First-principles data

Formula; Symmetry; System; experiment; Theory; Remark; Result
V2WNb2; R-3m; -; -; SCAN; -; density of states within about 0.2 eV of the Fermi level 1.259 states/eV per atom
TaRu2; I4/mmm; -; -; TASK; -; "density of states within about 0.2 eV of the Fermi level 0.739 states/eV per atom; mean Fermi velocity 4.466 10⁵ m/s"
MgNb2Si2; P4/mbm; on the lattice of MgMo2Si2; -; HISS+SOC; -; density of states within about 0.2 eV of the Fermi level 0.398 states/eV per atom
Pt2AuCu; P4/mmm; -; -; DFT-PBEsol; -; "density of states within about 0.2 eV of the Fermi level 0.912 states/eV per atom; mean Fermi velocity 4.008 10⁵ m/s; shear modulus (Hill average) 49.00 GPa; Young's modulus (Hill average) 137.1 GPa; elastic constant C11 267.6 GPa; elastic constant C12 223.6 GPa"
MoNi; P4/mmm; on the lattice of MoIr; -; r²SCAN+rVV10; doubtful: the cells may be in different spin or electronic states, so their differences needn't come from the stated change; "density of states within about 0.2 eV of the Fermi level 0.846 states/eV per atom; mean Fermi velocity 4.494 10⁵ m/s; Drude plasma energy (mean over directions) 6.361 eV; Drude plasma energy (in the basal plane) 6.934 eV; Drude plasma energy (along c) 5.023 eV; resistivity times mean free path, ρλ (mean over directions) 7.014 10⁻¹⁶ Ω m²"
MoCoAl2; P4/mmm; -; -; optB88-vdW; "not the ground state; doubtful"; "density of states within about 0.2 eV of the Fermi level 0.911 states/eV per atom; mean Fermi velocity 2.612 10⁵ m/s"
HfAuNiCu; Pmmm; -; -; DFT (r2SCAN); -; "density of states within about 0.2 eV of the Fermi level 0.951 states/eV per atom; mean Fermi velocity 2.896 10⁵ m/s"
SrTaN2; R-3m; -; -; DFT (r2SCAN); -; "density of states within about 0.2 eV of the Fermi level 0.342 states/eV per atom; mean Fermi velocity 5.713 10⁵ m/s"
SrCaSi4; P-3m1; -; -; WC; -; density of states within about 0.2 eV of the Fermi level 0.200 states/eV per atom
eta-AuSn4; Ccce; +1.6% uniaxial strain along [001]; -; r²SCAN+SOC; -; "density of states within about 0.2 eV of the Fermi level 0.418 states/eV per atom; energy relative to the unstrained cell 1.490 meV/atom; uniaxial stress, positive in tension 1.160 GPa"
Mo3S2Se4; P-3m1; -; -; DFT (LDA); -; density of states within about 0.2 eV of the Fermi level 0.410 states/eV per atom
La3Al; Pm-3m; -; -; DFT (r2SCAN); -; "density of states within about 0.2 eV of the Fermi level 1.230 states/eV per atom; Drude plasma energy (mean over directions) 4.150 eV; resistivity times mean free path, ρλ (mean over directions) 11.04 10⁻¹⁶ Ω m²"
Ti6GaN; R-3; -; -; rev-vdW-DF2; -; density of states within about 0.2 eV of the Fermi level 1.004 states/eV per atom
Mo8Pd; I4/mmm; -; -; r²SCAN+SOC; -; density of states within about 0.2 eV of the Fermi level 0.895 states/eV per atom
Zr2AuZn; P4/mmm; -; -; hybrid DFT (HSE06); -; "density of states within about 0.2 eV of the Fermi level 0.752 states/eV per atom; mean Fermi velocity 4.107 10⁵ m/s"
MoW3; Immm; on the lattice of TaW3; -; r²SCAN+SOC; -; "density of states within about 0.2 eV of the Fermi level 0.425 states/eV per atom; mean Fermi velocity 7.016 10⁵ m/s"
Mg2Co3Ga; R-3m; -2% biaxial strain in the (0001) plane; -; AM05; -; "density of states within about 0.2 eV of the Fermi level 0.885 states/eV per atom; spin polarisation near the Fermi level -50.68 %; largest spin moment on one atom 1.301 μB"
Ti2CuPdAl2; C2/m; -; -; HISS; -; "density of states within about 0.2 eV of the Fermi level 0.366 states/eV per atom; spin polarisation near the Fermi level -1.07 %; largest spin moment on one atom 1.377 μB"
L12 TiPd3; -; -1.5% biaxial strain in the (111) plane; -; DFT-PBEsol; doubtful: the average over energy may be far from the value at the Fermi level itself, and can even change the other way; density of states within about 0.2 eV of the Fermi level 0.524 states/eV per atom
SrPd2Ga; R-3m; -; -; hybrid DFT (HSE06); -; "density of states within about 0.2 eV of the Fermi level 0.384 states/eV per atom; mean Fermi velocity 7.165 10⁵ m/s"
1T-VTe2; -; -1.5% biaxial strain in the (0001) plane; -; r²SCAN+rVV10; -; "density of states within about 0.2 eV of the Fermi level 0.683 states/eV per atom; mean Fermi velocity 2.349 10⁵ m/s; spin polarisation near the Fermi level 74.20 %; largest spin moment on one atom 1.565 μB"
SrMg2Sn2; I4/mmm; -; -; r²SCAN-L; -; density of states within about 0.2 eV of the Fermi level 0.311 states/eV per atom
Nb3In; P4/mmm; -; -; DFT (LDA); -; density of states within about 0.2 eV of the Fermi level 0.616 states/eV per atom
WTaAl2; Cmmm; -; -; DFT (LDA); -; "density of states within about 0.2 eV of the Fermi level 0.594 states/eV per atom; mean Fermi velocity 5.429 10⁵ m/s"
La3FeBi; R3m; +2% biaxial strain in the (0001) plane, other dimensions held; -; DFT-PBEsol; -; "density of states within about 0.2 eV of the Fermi level 0.885 states/eV per atom; energy relative to the unstrained cell 9.135 meV/atom; mean in-plane stress, positive in tension 2.457 GPa"
PtGe; R-3m; -; -; WC; -; "density of states within about 0.2 eV of the Fermi level 0.341 states/eV per atom; mean Fermi velocity 10.19 10⁵ m/s"
TaNb2; Cmcm; -; -; DFT (LDA); -; density of states within about 0.2 eV of the Fermi level 1.511 states/eV per atom
TiAu4; I4/mmm; -; -; WC; -; density of states within about 0.2 eV of the Fermi level 0.503 states/eV per atom
HfMoSe3Te; P3m1; on the lattice of TiMoSe3Te; -; rVV10; -; density of states within about 0.2 eV of the Fermi level 0.250 states/eV per atom
YNbSn; P4/nmm; -; -; rev-vdW-DF2; -; density of states within about 0.2 eV of the Fermi level 1.095 states/eV per atom
InAl3N2As2; P3m1; -; -; vdW-DF3-opt1; -; density of states within about 0.2 eV of the Fermi level 0.086 states/eV per atom
CaMn2Bi2; P-3m1; -; ordered moment = 3.85 μB (for Mn, at 5 K, by neutron diffraction, on a powder); DFT (r2SCAN); not the ground state; "density of states within about 0.2 eV of the Fermi level 0.328 states/eV per atom; spin polarisation near the Fermi level -68.78 %; largest spin moment on one atom 4.619 μB"